Simulation summary

Compound, Symmetry, Case, Functional, Volume [Å³/atom], observed
Ti2CGe MAX phase, P63/mmc, +0.5% biaxial strain in the (10-10) plane, GGA-PBEsol, 13.1, -
SiP, P-3m1, ε_biax = -2% in the (0001) plane, rev-vdW-DF2, 20.1, "unstrained SiP (Cmc21): volume = 20.64 Å³/atom (293 K, diffraction)"